DFT results

When hexagonal B2Mg ([1-100] axis strained uniaxially by +1.5%) is calculated with PET-OMAD-S (machine-learned potential) (remark: without LO-TO splitting), the highest-frequency Γ mode without LO–TO splitting is 741 cm^-1.
When tetragonal NbO6Pb2Zr [P4/mmm] (-1% isotropic strain within the (001) plane) is calculated with DFT-r2SCAN, the DOS within ~0.2 eV of E_F is 0.434 states/eV per atom, the strain energy E_s is 3.392 meV/atom and the mean in-plane stress (negative in compression) is -3.837 GPa.
We ran DFT-PBE on cubic perovskite BaMoO3 [Pm-3m] and found that its volume is 13.7 Å³ per atom.
In experiments on unstrained MgMoO6Sr2 (P-1), the volume is 12.27 Å³/atom (diffraction). We ran PET-OMat-S (machine-learned potential) on tetragonal MgMoO6Sr2 [I4/m] ([100] axis strained uniaxially by -1.2%) and found that its volume is 12.6 Å³ per atom.
We ran GFN1-xTB (tight binding) on monoclinic MoSSe3W [Cm] (-2.4% biaxial strain parallel to (100), zero out-of-plane strain) (remark: doubtful) and found that its effective mass of electrons is 0.65 m₀.
When triclinic AsO5V [P-1] is calculated with PBE+D3(BJ) (remark: doubtful), the hole effective mass (harmonic mean over directions) is 7.229 m₀.
When rhombohedral AlGaIn2P4 [R3m] (under 3 GPa) is calculated with GFN1-xTB (tight binding), the volume is 23.0 Å³ per atom.
Measurements on unstrained Nb2O6Pb (R3m) find a volume of 13.62 Å³/atom (diffraction). When rhombohedral Nb2O6Pb [R3] (+1.5% isotropic strain within the (0001) plane) is calculated with DFT-PBEsol, the volume is 13.9 Å³ per atom.
When orthorhombic SSiTa2 [Amm2] is calculated with DFT-PBEsol (remark: doubtful: the result may have an error that comes from the set-up or the analysis), the mean first-shell distance ⟨R⟩ for the Si site is 2.627 angstrom.
We ran DFT-PBE on a two-dimensional crystal of HfS4Sn and found that its computed band gap is 0.37 eV.
We ran DFT-PBE on tetragonal LaO6RbTi2 [P4/mmm] and found that its computed smallest valence-to-conduction band gap at the same k-point is 1.933 eV.
When tetragonal ordered Hf0.25Zr0.75S2 [P-42m] (under 6 GPa) is calculated with RPBE, the computed smallest valence-to-conduction band gap at the same k-point is 0.939 eV.
When antifluorite Li2Te ([001] axis strained uniaxially by +2.25%) is calculated with PBEsol+D3(BJ) (remark: without LO-TO splitting), the highest-frequency Γ mode without LO–TO splitting is 354 cm^-1.
When trigonal CoIrRuSi6 [P3m1] is calculated with PET-OMat-S (machine-learned potential), the heat of formation is -0.40 eV atom⁻¹.
As measured, AuSb2 (Pa-3) has a band gap of 0 eV (a metal, no gap). When pyrite-type AuSb2 is calculated with DFT (LDA), the computed band gap is 0.00 eV.
We ran PBE+D3 on rhombohedral As2SeTe2 [R-3m] (remark: doubtful: the gap is so narrow that the bands may be inverted) and found that its effective mass of electrons is 0.07 m₀.
We ran PET-OMat-S (machine-learned potential) on monoclinic C2Nb2Sr [P2/m] (remark: without LO-TO splitting) and found that its highest-frequency Γ mode without LO–TO splitting is 793 cm^-1.
We ran PBE+D3 on Cd2HgZnS4 [P3m1] (P3m1 order with 30% unlike pairs) (remark: doubtful: it includes the strain energy of another functional's geometry) and found that its energy per atom referenced to the P3m1-ordered phase with 40% unlike pairs is -1.028 meV/atom.
When TiVO4 [Pc] (-1.5% biaxial strain in the (010) plane) is calculated with PET-OMat-S (machine-learned potential), the volume is 10.4 Å³ per atom.
When monoclinic N3NbTaZr [C2/c] is calculated with DFT-PBE (remark: doubtful: the cells may differ in a second way, such as a distortion that only some of them made, so their differences needn't come from the stated change), the average nearest-neighbor distance is 2.195 angstrom.
When trigonal Al3AsSb2 [P3m1] is calculated with DFT-PBE, the Debye temperature from elastic wave velocities is 303.1 K.
When tetragonal Fe [I4/mmm] (-0.5% isotropic strain within the (001) plane) is calculated with MEAM (force field), the strain energy E_s is 1.135 meV/atom and the mean in-plane stress (negative in compression) is -2.821 GPa.
Measurements on AsGa (F-43m) find a volume of 22.59 Å³/atom (diffraction). We ran GFN1-xTB (tight binding) on AsGa and found that its volume is 24.1 Å³ per atom.
We ran DFT-PBEsol on monoclinic I2InNaO6 [Pc] and found that its computed smallest valence-to-conduction band gap at the same k-point is 1.105 eV.